Calculated properties

PET-OMat-S (machine-learned potential) run on N8 Si6 Sr1 in Imm2 finished: cell volume per atom = 12.0 Å³/atom [observed: volume = 11.64 Å³/atom (diffraction)]
GGA-PBE run on ordered PbSi0.5Ge1.5 in P3m1, +3% equibiaxial strain in (0001) finished: cell volume per atom = 30.5 Å³/atom
GGA-PBEsol run on ordered Hf0.5Zr0.5O2 in Pc, -1% equibiaxial strain in (001) finished: cell volume per atom = 10.9 Å³/atom
GGA-PBEsol run on Ag3 Cd1 Sn1 Zn3 in Pmm2 finished: cell volume per atom = 17.8 Å³/atom
GGA-PBEsol run on Fe2 O6 Sr1 Zr1 in R32 finished: cell volume per atom = 10.6 Å³/atom
GGA-PBEsol run on Cd3S2Se in I4/mmm finished: cell volume per atom = 20.5 Å³/atom
GGA-PBEsol run on sphalerite (ZnS), +1% equibiaxial strain in (111) finished: cell volume per atom = 19.5 Å³/atom [observed: unstrained ZnS (F-43m): volume = 19.84 Å³/atom (diffraction)]
PW91 run on Al3PAs2 in I-4m2 finished: cell volume per atom = 22.6 Å³/atom
GGA-PBE run on ordered Sn0.25Si0.75 in Pmn21 finished: cell volume per atom = 23.8 Å³/atom
RPBE run on Zr2Ag in I4/mmm, at 1.5 GPa finished: cell volume per atom = 21.6 Å³/atom [observed: Zr2Ag (I4/mmm) at ambient pressure: volume = 21.08 Å³/atom (diffraction)]
r2SCAN meta-GGA run on HfZrWC in P-6m2, -3% uniaxial strain along [0001] finished: cell volume per atom = 16.1 Å³/atom
PET-OMat-S (machine-learned potential) run on TaNbCN in Pmm2, +2% uniaxial strain along [010] finished: cell volume per atom = 11.5 Å³/atom